We ran r²SCAN on hexagonal Ta2Co3Si in P6_3/mmc and found that its average DOS within approximately ±0.4 eV of the Fermi level is 0.928 states/eV per atom.
We ran GGA-PBEsol on Ag12AlGa5 in P-62m and found that its average DOS within approximately ±0.4 eV of the Fermi level is 0.301 states/eV per atom and its formation energy referenced to the P-62m phases of Ag2Al and Ag2Ga is -1.175 meV/atom.
When Ti2PtNiAl2 in P-6m2 is calculated with HSE, the average DOS within approximately ±0.4 eV of the Fermi level is 0.558 states/eV per atom.
When hexagonal NbCo in P6_3/mmc is calculated with r²SCAN, the average DOS within approximately ±0.4 eV of the Fermi level is 1.127 states/eV per atom.
When TaCo2Ni in R-3m is calculated with GGA-PBEsol, the average DOS within approximately ±0.4 eV of the Fermi level is 0.841 states/eV per atom, the Hill-averaged shear modulus G_H is 127.8 GPa, the Hill-averaged Young's modulus is 330.6 GPa, the C11 is 445.5 GPa, the C12 is 184.4 GPa and the C13 is 163.4 GPa.
When MgLaNi2Ga2 in P-3m1 is calculated with optPBE-vdW, the average DOS within approximately ±0.4 eV of the Fermi level is 0.636 states/eV per atom.
When As substituting for Sn in A15 Mo3Sn in Pm-3n (12.5% As) is calculated with r²SCAN, the average DOS within approximately ±0.4 eV of the Fermi level is 0.549 states/eV per atom.
When a neutral Te vacancy defect (Vac_Te) (site 1 of 5) in triclinic TiMo3Se3Te5 in P1 (24-atom cell) is calculated with r²SCAN+rVV10, the average DOS within approximately ±0.4 eV of the Fermi level is 0.478 states/eV per atom.
We ran r²SCAN on a Cd dopant on an In site (Cd_In) (site 2 of 2) in tetragonal SrLa5In4 in P4/mmm (1 in 16) and found that its average DOS within approximately ±0.4 eV of the Fermi level is 0.969 states/eV per atom.
We ran r²SCAN on Cr substituting for Cu in MnCo2CuN in P2/m (1 in 6) and found that its average DOS within approximately ±0.4 eV of the Fermi level is 0.552 states/eV per atom, its spin polarization near E_F is -36.60 %, its total magnetization of the cell is 43.23 μ_B and its largest local spin magnetic moment μ_spin is 3.455 μ_B.
When Mn2Ga5 (P4/mbm) is measured, the ordered moment is 1.777 μB (for Mn, neutron diffraction). When tetragonal Mn2Ga5 in P4/mbm is calculated with GGA-PBEsol, the average DOS within approximately ±0.4 eV of the Fermi level is 0.450 states/eV per atom, the spin polarization near E_F is -21.48 % and the largest local spin magnetic moment μ_spin is 2.153 μ_B.
When a neutral Nb vacancy defect (Vac_Nb) (site 2 of 4) in triclinic Nb4W3 in P1 (35-atom cell) is calculated with BEEF-vdW, the average DOS within approximately ±0.4 eV of the Fermi level is 0.855 states/eV per atom.
We ran LDA on a neutral Se self-interstitial (Se_i) in tetragonal In3SbSe2 in I4/mmm (30-atom cell) and found that its average DOS within approximately ±0.4 eV of the Fermi level is 0.327 states/eV per atom.
When neutral C in an interstitial position (C_i) in tetragonal ZrPd2 in I4/mmm (27-atom cell) is calculated with vdW-DF-C09, the average DOS within approximately ±0.4 eV of the Fermi level is 0.504 states/eV per atom.
We ran HSE on Pt4PdCu4 in I4/mmm and found that its average DOS within approximately ±0.4 eV of the Fermi level is 0.465 states/eV per atom.
When a neutral N vacancy defect (Vac_N) (site 1 of 2) in tetragonal Sc10Ge4N3 in I4/mmm (34-atom cell) is calculated with HSEsol, the average DOS within approximately ±0.4 eV of the Fermi level is 0.576 states/eV per atom.